Calculated properties

## FeAl<sub>7</sub>Si<sub>8</sub>O<sub>28</sub> (P1, no. 1)
DFT-r2SCAN results
modulus of rigidity (G): 84 GPa
elastic modulus: 210 GPa

## ScPt5Si (P4/mmm)
r²SCAN with the RPA's correction results
mean energy of a vacancy set including the random-phase approximation correction: 1.94 eV

## FeSi (Pm-3m, no. 221)
DFT-r2SCAN results
ΔH<sub>f</sub>: -0.3 eV atom⁻¹
experiment: FeSi (P213): formation enthalpy = -18.8 kcal/mol (293 K, aluminium solution calorimetry)

## Ca6ZrO8 (Fm-3m)
r²SCAN0 results
V/N: 14 A^3/atom

## marcasite FeTe<sub>2</sub>, manganese replacing iron
the study of a defect (r²SCAN, along one configuration coordinate) results
width of the acceptor-related luminescence band at room temperature: 0.17 eV

## Eu<sub>3</sub>InO (Pm-3m, no. 221)
DFT-r2SCAN results
degree of elongation of the equilibrium particle shape: 1
equilibrium morphology flatness: 1
largest {hkl} Wulff area fraction: 41 %
weighted surface energy γ̄ (Wulff shape): 0.761 J/m²
E<sub>f</sub> of a 5 nm nanoparticle: -1.368 eV atom⁻¹
particle sphericity from the Wulff construction: 0.96

## arsenopyrite-type RuSbTe
HSE06 with spin-orbit coupling where it matters, averaged at 300 K, over all directions results
average effective mass of holes with the HSE06 hybrid functional: 0.65 mₑ

## Pd13B2 (P-1)
RPBE results
remark: on (012)
double-layer capacitance (RPBE): 16.4 μF/cm²
RPBE potential of zero charge U<sub>PZC</sub>: 0.07 V

## LaAsP<sub>4</sub> (P2<sub>1</sub>/m, no. 11)
DFT-r2SCAN results
theoretical density: 4.05 g/cm³
decomposition energy (negative if stable): 4 meV per atom
cohesive energy (E<sub>coh</sub>): 4.06 eV atom⁻¹

## Hg<sub>2</sub>SnSe<sub>4</sub> (I-4, no. 82), neutral selenium vacancy
r²SCAN+rVV10 results
vacancy-induced Δμ<sub>tot</sub>: 0.00 μ_B

## KZnAs (P6<sub>3</sub>/mmc, no. 194)
DFT-r2SCAN results
V/N: 26 A^3/atom
experiment: volume = 26.43 Å³/atom (diffraction)

## (001)-oriented CeRuAsN surface (P4/nmm, no. 129)
DFT-r2SCAN results
r2SCAN molecular adsorption energy of H<sub>2</sub>O: -0.68 eV

## MgCdTi<sub>2</sub>O<sub>6</sub> (R3, no. 146), neutral oxygen vacancy, O-rich
DFT-r2SCAN results
E<sub>f</sub>: 4.9 eV

## Ir<sub>2</sub>Pt (P-3m1, no. 164)
r²SCAN, from the Fermi surface results
⟨ω<sub>p</sub>⟩: 8.22 eV

## Sr<sub>2</sub>Pd<sub>2</sub>Bi<sub>3</sub> (Cmcm, no. 63)
r²SCAN+rVV10 results
ΔH<sub>f</sub>: -0.7 eV atom⁻¹

## NiGeO<sub>3</sub> (R-3, no. 148)
r²SCAN+U results
ΔH<sub>f</sub>: -1.7 eV atom⁻¹

## DySnSbO6 (P312)
DFT-HSE06 results
remark: 4f levels left out
calculated minimum vertical gap between the valence and conduction bands: 5.06 eV

## (0001)-oriented β-Ta<sub>2</sub>N surface, slab: large
BEEF-vdW, on RPBE's structures results
BEEF-vdW oxygen adsorption energy E<sub>ads</sub>: -3.14 eV

## Ag<sub>2</sub>SiSe<sub>3</sub> (P2<sub>1</sub>/c, no. 14)
DFT-r2SCAN results
calculated minimum vertical gap between the valence and conduction bands: 1.24 eV

## La<sub>2</sub>I<sub>3</sub>Cl<sub>3</sub> (P-6, no. 174)
r²SCAN+rVV10 results
modulus of rigidity (G): 18 GPa
elastic modulus: 45 GPa

## (101)-oriented Zr<sub>4</sub>BN surface (Imma, no. 74)
BEEF-vdW, on RPBE's structures results
BEEF-vdW hydrogen adsorption energy E<sub>ads</sub>: -1.29 eV
E<sub>ads</sub> of OH (BEEF-vdW): -2.92 eV
difference in adsorption energies (H minus OH) at the BEEF-vdW level: 1.63 eV

## Sr<sub>2</sub>BeN<sub>2</sub> (C2/m, no. 12)
DFT-HSE06 results
net spin moment: 0.0 μ_B/atom

## (10-12)-oriented PrCuSn surface (P6<sub>3</sub>mc, no. 186)
RPBE results
DFT (RPBE) adsorption energy for H*: -0.78 eV
DFT (RPBE) adsorption energy for S*: -2.59 eV
RPBE adsorption energy difference E<sub>ads</sub>(H) − E<sub>ads</sub>(S): 1.81 eV

## trirutile V<sub>2</sub>WO<sub>6</sub>
DFT-r2SCAN results
modulus of rigidity (G): 103 GPa
elastic modulus: 267 GPa